Simulation summary

CsAuC2 [P4/mmm] | r2SCAN+rVV10 | density: 5.12 g/cm³ | energy above competing phases: 354 meV/atom | cohesive energy: 4.83 eV/atom
La5Zn14 [Cmmm] | PBE | bulk modulus: 59 GPa
tetragonal EuIr₄B₄ [P4₂/n] | r2SCAN | energy of formation: -0.58 eV per atom
tetragonal K₂ReCl₄F₂ [I4/mmm] | r2SCAN | energy of formation: -1.95 eV per atom
orthorhombic AgHgSCl [Pbam] | r2SCAN+D3 | calculated band gap: 1.53 eV
cubic Mg₂PdIn [Fm3̄m] | PBE | volume: 19.1 Å³ per atom
orthorhombic Cs₂AgTaS₄ [Fddd] | PBE | volume: 34.6 Å³ per atom [measured: volume 32.40 Å³/atom (diffraction)]
trigonal Bi₂Al₅Se₈Br₅ [P3m1] | r2SCAN+D4 | energy of formation: -0.93 eV per atom